Calculated properties

Compound & Symmetry & Case & Functional & Remark & Result & expt. \\
\hline
α-hafnium metal & - & - & PET-MAD-S 1.6 (machine-learned potential) & - & B$_0$ 81 GPa & bulk modulus 109 GPa \\
stannic oxide & C2 & - & revPBE+D3 & - & computed VBM–CBM gap 2.4 eV & SnO2 (phase not stated): band gap 3.6 eV (bulk, approximate) \\
ordered AlP$_{0.5}$As$_{0.5}$ & Cm & - & PET-OMat-S (machine-learned potential) & without LO-TO splitting & ω$_{max}$(Γ) 421 cm⁻¹ & - \\
ordered InP$_{0.5}$As$_{0.5}$ & P3m1 & ordering with P3m1 symmetry, 38% of pairs unlike & PET-OMat-S (machine-learned potential) & - & relative energy vs. the P3m1 ordering with 25% heteroatomic pairs 0.114 meV per atom & - \\
ZrRu$_3$C & Pm$\bar{3}$m & - & optB86b-vdW & - & lowest zone-centre optic mode frequency (negative when imaginary) 157.9 cm⁻¹ & - \\
lanthanum copper oxyselenide & P4/nmm & (110) in-plane biaxial strain of +2% & GGA-PBEsol & - & computed smallest direct gap 1.289 eV & unstrained LaCuOSe (ZrCuSiAs type, P4/nmm): band gap 2.8 eV \\
InGa$_4$AlP$_6$ & Cm & (100) in-plane biaxial strain of +1.5% & GGA-PBEsol & - & reciprocal of the direction-averaged inverse hole effective mass 0.259 m₀; energy difference ΔE with respect to the unstrained lattice 4.686 meV per atom; mean biaxial stress (tension positive) 2.443 GPa & - \\
fcc lanthanum metal & - & - & GGA-PBE & - & elastic modulus C$_{44}$ 18.87 GPa & C44 18 GPa (fcc, single crystal, 298 K, metastable fcc phase) \\
SrPd$_2$As$_2$ & I4/mmm & (001) in-plane biaxial strain of +2% & GGA-PBEsol & doubtful: the k-mesh, or the interpolation on it, may be too coarse & near-Fermi-level density of states (DOS, window half-width ≈ 0.2 eV) 0.391 states/eV per atom & - \\
Ta$_2$NbVO$_{10}$ & Pm & - & r²SCAN & - & E$_{form}$ -2.9 eV/atom & - \\
MnFeRh$_2$ & P4/mmm & - & GGA-PBEsol & - & E$_{form}$ -0.1 eV/atom & - \\
ferroelectric LN & - & at p = 1.5 GPa & LDA & doubtful & average electron effective mass 1.06 m₀ & - \\
zirconium(IV) sulfide & P2$_1$/c & - & PET-MAD-S 1.6+D3(BJ) (machine-learned potential) & - & E$_{form}$ -1.8 eV/atom & ZrS2 (hexagonal, P-3m1): formation enthalpy -577.4 kJ/mol, or -1.995 eV/atom (298 K) \\
γ-cuprous chloride & - & - & GGA-PBEsol & without LO-TO splitting & ω$_{max}$(Γ) 186 cm⁻¹ & highest zone-centre phonon 173 cm⁻¹ (single crystal, 80 K, Raman) \\
W$_2$MoGeSi$_5$ & Cm & under uniaxial strain of -2% in the [010] direction & GGA-PBE & - & energy difference ΔE with respect to the unstrained lattice 7.635 meV per atom; uniaxial tensile stress (negative in compression) -8.783 GPa & - \\
AlB3N4 & P-6m2 & - & LDA & doubtful: it includes the strain energy of another functional's geometry & E$_{form}$ -1.0 eV/atom & - \\
ordered ZrS$_{0.5}$Se$_{1.5}$ & P$\bar{3}$m1 & - & MACE-MPA-0 (machine-learned potential) & doubtful: it includes the strain energy of another functional's geometry & E$_{form}$ -1.4 eV/atom & - \\
Co$_2$CuAl$_2$ & I4/mmm & - & r²SCAN & - & net magnetization 0.5 μ_B/atom & - \\
4H-elemental silicon & P6$_3$/mmc & - & GGA-PBE & - & computed smallest direct gap 1.208 eV & Si (diamond, Fd-3m): smallest direct gap 3.45 eV (single crystal, onset of direct transitions) \\
cubic lead hafnium oxide & - & - & AM05 & - & average electron effective mass 0.27 m₀ & - \\
SO$_6$I$_2$ & C2/c & shear strain of +2.25% between the [010] and [100] directions & PBE+D3(BJ) & - & average distance from each atom to its closest neighbor 1.720 Å; shortest I–neighbor distance in the first coordination shell 1.995 Å; longest I–neighbour distance in the first coordination sphere 2.018 Å & - \\
ordered Hf$_{0.5}$Zr$_{0.5}$N & P4/mmm & - & r²SCAN & - & near-Fermi-level density of states (DOS, window half-width ≈ 0.2 eV) 0.290 states/eV per atom; average Fermi velocity 10.82 10⁵ m/s & - \\
hafnium dioxide & Pca2$_1$ & shear strain of +1.5% between the [100] and [010] directions & LAK & - & average electron effective mass 2.03 m₀ & - \\
ScTaNb$_2$Mn$_2$ & Imm2 & (001) in-plane biaxial strain of -1% & GGA-PBEsol & - & volume per atom 16 Å³/atom & - \\